First-principles data

| crystal | space group | system | method | remark | result | measured |
|---|---|---|---|---|---|---|
| rhombohedral CrSbF6 | R-3, rhombohedral | under +3% shear between [1-100] and [0001] | PBEsol+DMFT | - | maximum long-time d-shell magnetic moment in the paramagnetic phase 2.943 μ_B; maximum instantaneous local moment of a d shell 3.033 μ_B | - |
| GePb10C | P3m1 | - | BEEF-vdW | - | theoretical E_gap 0.00 eV | - |
| tetragonal GaInCu2S4 | I-4, tetragonal | - | PET-OMAD-S (machine-learned potential) | without LO-TO splitting | highest optical phonon frequency at Γ 334 1/cm | - |
| monoclinic Ag2BaSiSTe3 | Cm, monoclinic | - | DFT-r2SCAN | - | E_form -0.73 eV per atom | - |
| tetragonal W2SO5 | P4mm, tetragonal | (110) biaxial strain, ε = +1% | DFT-r2SCAN | without LO-TO splitting | highest optical phonon frequency at Γ 1048 1/cm | - |
| monoclinic IrCo3Ge4 | Pm, monoclinic | - | DFT-PBEsol | - | theoretical E_gap 0.00 eV | - |
| trigonal RuNb2 | P-3m1, trigonal | - | DFT-r2SCAN | - | mass per unit volume 9.709 g/cc; mean NN distance 2.748 Å; cell parameter a 4.526 Å; lattice constant c 5.532 Å; average distance from the Nb site to its 14 nearest neighbors 2.955 Å | - |
| 8H-ZnS | P6_3mc, hexagonal | (11-20) biaxial strain, ε = +0.8% | GW (G0W0@r2SCAN) | - | theoretical E_gap 3.55 eV | unstrained ZnS (8H, P63mc): band gap = 3.83 eV |
| monoclinic Zn2Cd4SeS3Te2 | C2, monoclinic | - | MACE-MPA-0 (machine-learned potential) | - | aggregate shear-wave velocity VS 1.794 km/s; Debye temperature derived from elastic moduli 197.6 K | - |
| cubic AlYLaMg | F-43m, cubic | - | DFT-PBEsol | - | density of electronic states g(E) within roughly 0.2 eV on either side of the Fermi level 0.701 states/eV per atom; average electron speed at the Fermi level 2.733 10⁵ m/s | - |
| F | Fmmm | at 2 GPa | HSE06+D3(BJ) | - | V/N 13.7 Å³ per atom | - |
| TiMoGe4 | C2/m | on the lattice of VMoGe4 | DFT-PBEsol | - | theoretical E_gap 0.00 eV | - |
| orthorhombic HfSSe | Pnma, orthorhombic | - | DFT-r2SCAN | - | mass per unit volume 7.510 g/cc; cell parameter a 9.749 Å; length of lattice vector b 3.888 Å; lattice constant c 6.756 Å; average distance from the Hf site to its 7 nearest neighbors 2.674 Å | - |
| hexagonal IrYP | P-62m, hexagonal | - | DFT-PBEsol | - | c33 289.1 GPa; c44 48.94 GPa; νH 0.361; vL (polycrystal) 4.885 km/s; aggregate shear-wave velocity VS 2.276 km/s; Debye temperature derived from elastic moduli 299.4 K | - |
| cubic IrRh3 | Pm-3m, cubic | -1.5% [001] uniaxial strain | DFT-HSE06 | - | frequency of the lowest Γ-point optical mode (negative values denote imaginary frequencies) 165.0 1/cm | - |
| Pb5SSe2Te2 | I4mm | - | LDA+SOC | - | V/N 29.0 Å³ per atom | - |
| LaCuAl6 | P4/mmm | - | DFT-r2SCAN | - | E_form -0.32 eV per atom | - |
| rhombohedral Cd2Mg2CsP3 | R-3m, rhombohedral | - | DFT-r2SCAN | - | E_form -0.57 eV per atom | - |
| tetragonal SnInNi | I4/mmm, tetragonal | - | DFT-r2SCAN | without LO-TO splitting | highest optical phonon frequency at Γ 188 1/cm | - |
| monoclinic ordered InTe0.5Se0.5 | Cm, monoclinic | +3% [010] uniaxial strain, lateral dimensions fixed | HSE06+D3 | - | theoretical smallest direct gap 1.442 eV; E_strain 5.198 meV/atom; uniaxial tensile stress (negative in compression) 1.706 GPa | - |
| SnSiO4 | Cmmm | +3% shear strain between [001] and [010] | r2SCAN-L | - | theoretical smallest direct gap 2.441 eV | - |
| monoclinic NbTlOBr4 | C2, monoclinic | at 2 GPa | DFT (LDA) | - | theoretical E_gap 0.81 eV | - |
| MnFe2Co3 | P4/mmm | +1.2% biaxial strain in the (110) plane | DFT-HSE06 | - | V/N 12.2 Å³ per atom | - |
| CaMg2PAs | P3m1 | - | DFT-PBEsol | without LO-TO splitting | highest optical phonon frequency at Γ 309 1/cm | - |
| Ni3Sn-type LaAl3 | P63/mmc | - | DFT-r2SCAN | - | E_form -0.49 eV per atom | formation enthalpy = -176 kJ/mol, or -0.456 eV/atom (powder, direct calorimetry) |
| Ba4As5P7 | P1 | - | PET-MAD-S 1.6 (machine-learned potential) | - | aggregate shear-wave velocity VS 2.054 km/s; Debye temperature derived from elastic moduli 227.4 K | - |
| tetragonal AlNb2Sc | P4/mmm, tetragonal | - | DFT-HSE06 | - | E_form -0.17 eV per atom | - |
| orthorhombic InZnCoHf | Imm2, orthorhombic | - | r2SCAN+rVV10 | - | V/N 15.7 Å³ per atom | - |
| monoclinic NbTa2C2N | Cm, monoclinic | - | OFR2 | doubtful: it includes the strain energy of another functional's geometry | ΔE_mix vs. Amm2 Ta2NbN3 and Amm2 Ta2NbC3 -17.92 meV/atom | - |
| tetragonal LiTi2Sb3 | P-4m2, tetragonal | - | DFT-PBEsol | - | compression modulus 86 GPa | - |
| orthorhombic BaGeF4 | Amm2, orthorhombic | - | DFT-PBEsol | - | mass per unit volume 4.441 g/cc; mean NN distance 2.150 Å; cell parameter a 5.561 Å; length of lattice vector b 6.118 Å; lattice constant c 6.286 Å; average distance from the Ba site to its 8 nearest neighbors 2.664 Å | - |
| tetragonal Al2GaN3 | P4/nmm, tetragonal | (110) biaxial strain, ε = -1.2% | DD-RSH-CAM | - | theoretical E_gap 4.43 eV | Al2GaN3 (alloy, P63mc): band gap = 4.87 eV (film, optical transmittance and reflectance) |